Simulation summary

compound	space group	case	functional	mean atomic volume [A^3/atom]	experiment
MgV2O5	Cmcm	-	r2SCAN	12.6	-
Mn2Ni4GaSi	No. 166	-	r2SCAN	11.7	-
CsNaNiP2	No. 63	-	r2SCAN	23.9	-
Cs2TlSrBr5	No. 26	-	r2SCAN	41.5	-
BaBiF5	No. 129	-	r2SCAN	15.2	-
MgCr3S4	C2/c	-	r2SCAN	16.9	-
Eu2MgPBr3	No. 164	-	r²SCAN+rVV10	30.2	-
Tl2BaPbTe4	No. 121	-	r²SCAN+rVV10	34.5	-
LiCu2F4	No. 12	-	r2SCAN	11.2	-
Li4NCl	R-3m	-	HSE06	12.4	-
Zr6B2S7	P-31m	-	PBE	22.1	-
Ge2H3I2Cl	No. 1	-	rev-vdW-DF2	24.5	-
PdAl2S4	No. 136	-	r²SCAN+rVV10	21.5	-
AgIr(PO4)2	No. 12	-	r2SCAN	12.5	-
gamma-TeO2	P212121	-	r2SCAN	15.8	volume = 15.23 Å³/atom (diffraction)
MgRhIn2	No. 63	-	r2SCAN	20.1	-
ThOF2	P63/mmc	-	HSE06	12.9	-
Zr3N3TeF	No. 63	-	r2SCAN	16.1	-
CsMgBi	No. 129	-	PBE	39.9	-
CrPu2VO6	No. 14	-	PBE+U	11.8	-
YNiAl	No. 189	-	r2SCAN	18.1	-
Nb2Si	No. 140	-	r2SCAN	16.3	-
Li2AlMoO4	P-1	no spin	r²SCAN+U	8.6	-
Ba2Cu9S8	Immm	no spin	r2SCAN	17.9	-
Ca4PtAu2Pb	No. 123	-	r2SCAN	24.3	-
V2BO4	Imm2	no spin	PBE	8.2	-
RbScSnO4	No. 6	-	HSE06	16.7	-
ZnSc2Se4	No. 227	-	HSE06+D3	22.9	-
BiTeF	R-3m	-	r²SCAN+D4	26.8	-
V2OsB2	P4/mbm	-	PBE	10.2	-
Fr3SnBr5	No. 193	-	r²SCAN+rVV10	40.7	-
Li4Fe3O8	No. 5	-	r²SCAN+U	9.0	-